WC run on LiAg3 in P6_3/mmc, no. 194 finished: density of states within about 0.4 eV of the Fermi level = 0.288 states/eV per atom
PW91 run on Co2Pd2GeSi3 in Pm, no. 6 finished: density of states within about 0.4 eV of the Fermi level = 0.311 states/eV per atom
DFT-PBE run on ZrTaGe2Si2 in P2, 2 + 2 superlattice finished: density of states within about 0.4 eV of the Fermi level = 0.288 states/eV per atom
DFT-PBE run on WMo3 in P4/mmm finished: density of states within about 0.4 eV of the Fermi level = 0.595 states/eV per atom
DFT-PBEsol run on VNbCN in Pm, no. 6 finished: density of states within about 0.4 eV of the Fermi level = 0.607 states/eV per atom
LAK run on Co2Zn2O2TeSe in P3m1, no. 156, 1/1 SL (remark: doubtful: the average over energy may be far from the value at the Fermi level itself, and can even change the other way) finished: density of states within about 0.4 eV of the Fermi level = 0.297 states/eV per atom
DFT-r2SCAN run on BaNi2AsP in Cmmm, no. 65, 1/1 SL finished: density of states within about 0.4 eV of the Fermi level = 0.637 states/eV per atom
DFT-r2SCAN run on Hf2Zn in I4/mmm, no. 139 finished: density of states within about 0.4 eV of the Fermi level = 0.631 states/eV per atom
DFT-r2SCAN run on ordered Hf0.5Ti0.5Si in Pmc2_1, no. 26, 1/1 SL finished: density of states within about 0.4 eV of the Fermi level = 0.323 states/eV per atom
rSCAN run on stannite-type Cu2MnSnS4 finished: density of states within about 0.4 eV of the Fermi level = 0.080 states/eV per atom, spin polarisation near the Fermi level = 9.75 %, largest spin moment on one atom = 4.291 μB [lab value: ordered moment = 4.28 μB (for Mn, at 2 K, by neutron diffraction, on a single crystal)]
DFT-PBEsol run on In2Al4As4BiP in P3m1, no. 156, 2/2 SL finished: density of states within about 0.4 eV of the Fermi level = 0.152 states/eV per atom
WC run on ZrVSiGe in Pmm2, no. 25 finished: density of states within about 0.4 eV of the Fermi level = 0.808 states/eV per atom